When rutile FeF2 [P42/mnm] is calculated with optB88-vdW, the c33 is 167 GPa, the c44 is 33.3 GPa and the c66 is 74.7 GPa. Measurements on it find a C33 of 184 GPa (1.5 K).
We ran revPBE+D3 on cubic barium zirconate and found that its c33 is 302 GPa, its c44 is 84.7 GPa and its c66 is 84.7 GPa.
When AlO(OH) [Pmn21] is calculated with PBE0, the c33 is 344 GPa, the c44 is 161 GPa and the c66 is 128 GPa.
We ran MS2 on ZrSiO4 [I41/amd] and found that its c33 is 478 GPa, its c44 is 107 GPa and its c66 is 46.8 GPa. Measurements on it find a C33 of 500.4 GPa (zircon, 293 K, resonant ultrasound spectroscopy), a C44 of 113.6 GPa (ultrasonic pulse superposition and phase comparison) and a C66 of 48.2 GPa (zircon).